First-principles data

| Crystal | Symmetry | Case | experimental value | Method | Remark | Result |
|---|---|---|---|---|---|---|
| orthorhombic IrSr3 | No. 63 | - | - | r²SCAN | - | rms Fermi velocity 3.86 10⁵ m/s; ω_p (E ∥ a) 3.07 eV; b-axis plasma energy ħω_p 2.58 eV; plasma frequency for light polarized along c 2.17 eV |
| hexagonal Ag2Rb | No. 191 | - | - | r2SCAN+rVV10 | - | incompressibility 25 GPa |
| HfPd2Ag3 | P4/mmm | - | - | r²SCAN | - | resistivity ρ at 300 K 15 μΩ cm |
| rhombohedral ordered MgSe0.5S0.5 | No. 166 | temperature: 300 | - | Boltzmann equation in PET-MAD, on a structure that the potential relaxed and DFT didn't | - | proportion of lattice thermal conductivity due to interband phonon tunnelling at room temperature (Boltzmann transport, machine-learned interatomic potential) 4.30 %; 4ph share of the total scattering rate of heat-carrying phonons at room temperature (phonon BTE with an ML potential) 11.7 %; phonon MFP at 50% of cumulative κ_L at room temperature from the Boltzmann transport equation with an MLIP 13.7 nm; a-axis lattice thermal conductivity at room temperature (BTE, machine-learned potential) 5.07 W/(m K); phononic thermal conductivity κ_ph parallel to the crystallographic b axis at room temperature from the BTE with a machine learning potential (MLP) 5.07 W/(m K); κ_L along c at room temperature (MLIP-BTE) 5.16 W/(m K) |
| PbTh3O8 | P4/nbm | wavelength: 248, thickness: 2000, diameter: 80, bias: 5, gap: HSE06, bands: semilocal | - | a photodiode's simulation (drift-diffusion, with HSE06's gap and AMSET on r2SCAN's bands) | - | photodetector bandwidth 1.77 GHz; quantum efficiency η at λ = 248 nm 100 %; bandwidth × quantum efficiency 1.77 GHz; saturation current density J_sat 266.8 A/cm² |
| Au6Sn7Si3P12 | R3 | - | - | r2SCAN+rVV10 | - | G 35 GPa; E 92 GPa |
| rhombohedral HfPbCl6 | No. 148 | - | - | r2SCAN+rVV10 | - | theoretical band-gap energy 3.5 eV |
| monoclinic vanadium pentoxide | No. 12 | - | V2O5 (Pmmn): bulk modulus = 50 GPa | r2SCAN+U | - | incompressibility 45 GPa |
| Lu3Ga5O12 garnet | - | - | - | the Bethe-Salpeter equation for an X-ray absorption spectrum (on r2SCAN's bands) | - | O K-edge XANES first-peak cross section (BSE) 1.64 Mb |
| rhombohedral HgNa4P2 | No. 166 | - | - | r²SCAN | - | theoretical Kane energy parameter of the lowest vertical band-to-band transition 0.01 eV |
| orthorhombic Zr8Pb3Ca5O24 | No. 26 | temperature: 300 | - | r²SCAN | - | 4-phonon to total scattering rate ratio for heat-carrying modes (phonon BTE, r2SCAN, 300 K) 22.3 %; phonon mean free path at 50% cumulative lattice thermal conductivity at room temperature (BTE, r2SCAN) 1.4 nm |
| hexagonal platinum disulfide | No. 186 | - | - | G₀W₀@r2SCAN | - | electron Fermi-surface complexity factor from one-shot GW 5.9; electron effective mass m* from single-shot GW along the axis of smallest mass 0.36 m_0; G₀W₀ conduction-band effective mass in the heavy-mass direction 0.49 m_0; assured Fermi surface complexity factor for electrons from G0W0 5.9; assured electron density-of-states effective mass (G0W0) 1.27 m_0 |
| cubic HgCaSi | No. 216 | - | - | r2SCAN+rVV10 | - | ΔH_f -0.3 eV/atom |
| hexagonal Ta3Lu2N4 | No. 194 | - | - | a learned potential, harmonic, on a structure that the potential relaxed and DFT didn't | - | MLIP-predicted lowest ω_opt(Γ) (< 0 if imaginary) 33 cm-1; highest zone-centre mode wavenumber from an ML force field neglecting LO/TO splitting 661 cm-1; phonon ω_min over cell-doubling q (ML potential, < 0 if imaginary) 20 cm-1; MLIP minimum phonon frequency ω_min (negative if imaginary, otherwise 0) 0 cm-1; upper limit of the phonon spectrum predicted by an ML potential 661 cm-1; average phonon frequency from a machine-learning interatomic potential 329 cm-1 |
| cubic Al7Sb9 | No. 216 | (110) slab | - | r2SCAN+rVV10 | - | work function 4.3 eV |
| hexagonal Re3WC2 | No. 187 | - | - | r²SCAN | - | line resistivity at 8 nm linewidth and 300 K (square cross-section, r2SCAN) 28.3 μΩ cm |
| hexagonal Al3Au2Pr | No. 191 | - | - | r²SCAN | 4f moments left out | magnetic moment per atom 0.0 μB/atom |
| 1T-titanium diselenide | - | wavelength: 700, thickness: 10 | plasma energy = 0.992 eV (single crystal, in the basal plane, 300 K, Drude-Lorentz fit to infrared reflectance) | r2SCAN+D4, from the optical spectrum | - | free-carrier plasma frequency ω_p 1.56 eV |
| TlNbO2F2 | Pc | start: r²SCAN | - | GW (G₀W₀@r2SCAN) | - | theoretical band-gap energy 4.7 eV |
| tetragonal Sn2ThN | No. 129 | - | - | r²SCAN | - | magnetic moment per atom 0.0 μB/atom |
| BeSi3B21As3 | P1 | - | - | HSE | - | theoretical E_g^dir 2.45 eV |
| Cs4HfZnBi2Te2 | Pccm | - | - | r²SCAN | - | magnetic moment per atom 0.0 μB/atom |
| rhombohedral ordered K2SnSbBr0.5Cl0.5 | No. 160 | (11-20) slab | - | r2SCAN+rVV10 | - | ionization potential 3.7 eV |
| monoclinic Sr2Ba3Ge2N6 | No. 15 | (112) slab | - | r²SCAN | - | E_surf 0.8 J/m² |
| monoclinic lanthanum niobate | No. 15 | - | LaNbO4 (monoclinic, C2/c): density = 5.906 g/cm³ (powder, X-ray density, XRD unit cell) | r²SCAN | - | ρ 5.90 g cm⁻³; E_compound − E_competing phases 17 meV per atom; energy of cohesion 7.03 eV/atom |
| trigonal AsTe2 | No. 164 | - | - | r2SCAN+rVV10 | - | G 22 GPa; E 55 GPa |
| monoclinic W3TiO8 | No. 6 | - | - | r2SCAN+U | - | incompressibility 226 GPa |
| tetragonal AlCo2Ge2 | No. 116 | - | - | r2SCAN+rVV10 | - | magnetic moment per atom 0.2 μB/atom |
| Mg13Ni10O24 | P-1 | - | - | r2SCAN+U | the magnetic order is undecided | largest atom-resolved magnetic moment 1.68 μ_B; volume magnetization μ_0M 0.27 T; energetic preference for ferromagnetism over the lowest-lying alternative ordering -52 meV per magnetic atom |
| rhombohedral Zr7Ba2O16 | No. 148 | - | - | r²SCAN | - | cell volume per atom 13 Å^3/atom |
| triclinic AlIn3LiGeSb3 | No. 1 | - | - | r2SCAN with the gap of HSE06, with independent particles | - | extinction coefficient κ of the film at a wavelength of 365 nm 2.31; n (film, λ = 365 nm) 3.99 |
| monoclinic Hf2BiPrO7 | No. 9 | - | - | HSE | 4f levels left out | theoretical band-gap energy 5.0 eV |